Simulation summary

1. Na2NiTiO4 (P2/m), -0.75% biaxial strain in the (100) plane: CHGNet 0.3.0 (machine-learned potential) average volume per atom 11 Å³ per atom
2. Zn$_{2}$MgCdTe$_{4}$ (Pmm2): DFT-PBE maximum first-shell Cd–neighbour separation r$_{max}$ 2.847 angstrom
3. gamma-TiAl (P4/mmm), at 6 GPa: vdW-DF-cx average volume per atom 15 Å³ per atom
4. Ta3Nb3V2N8 (P3m1): MACE-MPA-0 (machine-learned potential) (remark: without LO-TO splitting) ω$_{max}$(Γ) 566 cm⁻¹
5. TiIn$_{2}$MnO$_{6}$ (P-6m2): PET-OMat-S (machine-learned potential) elastic stiffness coefficient c$_{44}$ 64.26 GPa
6. NiMn (Amm2), uniaxial strain ε = +1% along [010]: DFT (LDA) average volume per atom 10 Å³ per atom; vs observed: unstrained NiMn (P4/mmm): volume = 11.89 Å³/atom (diffraction)
7. VSr$_{8}$Ge$_{2}$O$_{14}$ (C2): PBE+U largest local magnetic moment (spin contribution) 0.970 μ_B
8. BiSbS$_{4}$ (P-6m2): DFT-PBEsol enthalpy of formation 0.1 eV per atom
9. MnSe (I-4m2): TPSS largest local magnetic moment (spin contribution) 4.156 μ_B
10. GeHf$_{2}$O$_{6}$ (C2), ε$_{biax}$ = +2.4% in the (100) plane: GLLB-SC computed smallest direct gap 8.236 eV
11. LiNaSb$_{2}$Se$_{4}$ (Pmm2): DFT-r2SCAN unit-cell edge length a 4.079 angstrom, lattice parameter b 5.699 angstrom, c lattice constant 8.534 angstrom, mass density 4.933 g/cm3, average nearest-neighbor distance 2.764 angstrom, shortest center-to-vertex distance in the Li coordination polyhedron 2.677 angstrom
12. MoO$_{3}$ (Cmcm): DFT-PBEsol (remark: doubtful: it includes the strain energy of another functional's geometry) energy relative to the P21/m phase 12.03 meV atom⁻¹
13. Ga5AlN6 (P3m1), +2.4% biaxial strain in the (0001) plane: DFT-r2SCAN computed smallest direct gap 2.483 eV
14. AlGaN$_{2}$ (P3m1), ordered P3m1 structure with 33% unlike-atom pairs: HSE06@PBE computed VBM–CBM gap 4.1 eV
15. Pb8Se7Te (C2/m), +1% biaxial strain in the (100) plane: DFT-r2SCAN unit-cell edge length a 15.12 angstrom, lattice parameter b 8.885 angstrom, c lattice constant 7.702 angstrom, mass density 7.976 g/cm3, average nearest-neighbor distance 3.102 angstrom, shortest center-to-vertex distance in the Te coordination polyhedron 3.205 angstrom
16. GeSi5N8 (R-3m), +1.5% biaxial strain in the (0001) plane, other dimensions held: DFT-PBEsol ε$_{s}$ 14